Calculated properties

CsGeI2Br in Pmmm (+1% biaxial strain in the (001) plane) was studied in r2SCAN meta-GGA (remark: without LO-TO splitting), where its top zone-centre optical mode equals 135 cm^-1.
Within PET-OMat-S (machine-learned potential), orthorhombic Nb2WVO8 in Pmmm (remark: doubtful: it relaxed to a cell whose proportions differ from the given one's by over 8%; without LO-TO splitting) is found to have a top zone-centre optical mode of 688 cm^-1.
Within PET-MAD-S 1.6 (machine-learned potential), rhombohedral GaAlAsSb in R3m (remark: without LO-TO splitting) is found to have a top zone-centre optical mode of 328 cm^-1.
Within r2SCAN meta-GGA, rock salt yttrium monoselenide in Fm-3m (+2.4% isotropic strain within the (001) plane) (remark: without LO-TO splitting) is found to have a top zone-centre optical mode of 216 cm^-1.
Within PET-OMat-S (machine-learned potential), Na2Au2SeTe in P4mm (remark: without LO-TO splitting) is found to have a top zone-centre optical mode of 156 cm^-1.
Within GFN1-xTB (tight binding), tetragonal InGa6ScN8 in P-42m (remark: without LO-TO splitting) is found to have a top zone-centre optical mode of 536 cm^-1.
cubic KYHf2O6 in Fm-3m was studied in MACE-MPA-0 (machine-learned potential) (remark: without LO-TO splitting), where its top zone-centre optical mode equals 861 cm^-1.
orthorhombic Ge2ZrSiO6 in Pmm2 was studied in SevenNet-0 (machine-learned potential) (remark: without LO-TO splitting), where its top zone-centre optical mode equals 1001 cm^-1.
Within DFT (PBEsol), wurtzite magnesium telluride (+2% axial strain in the [1-100] direction) (remark: without LO-TO splitting) is found to have a top zone-centre optical mode of 258 cm^-1.
tetragonal Mn6CuAl in P4/mmm was studied in MACE-MPA-0 (machine-learned potential) (remark: without LO-TO splitting), where its top zone-centre optical mode equals 275 cm^-1.
Within DFT (PBEsol), SbGaPAs in P3m1 (remark: without LO-TO splitting) is found to have a top zone-centre optical mode of 378 cm^-1.
rhombohedral gallium monophosphide in R-3m (+0.75% isotropic strain within the (0001) plane) was studied in DFT (PBEsol) (remark: without LO-TO splitting), where its top zone-centre optical mode equals 456 cm^-1. When unstrained GaP (zinc blende, F-43m) is measured, the highest zone-centre phonon is 367.3 cm⁻¹ (300 K, Raman scattering).
Within PET-OMat-S (machine-learned potential), orthorhombic Mn2NiHgAl4 in Pmmm (remark: without LO-TO splitting) is found to have a top zone-centre optical mode of 383 cm^-1.
hexagonal WSeTe in P-6m2 (-0.75% isotropic strain within the (0001) plane) was studied in PBE+D3(BJ) (remark: without LO-TO splitting), where its top zone-centre optical mode equals 295 cm^-1.
tetragonal Ag2FCl in P4/mmm was studied in PET-MAD-S 1.6 (machine-learned potential) (remark: without LO-TO splitting), where its top zone-centre optical mode equals 254 cm^-1.
Within WC, a 2D sheet of NiFI (remark: without LO-TO splitting) is found to have a top zone-centre optical mode of 300 cm^-1.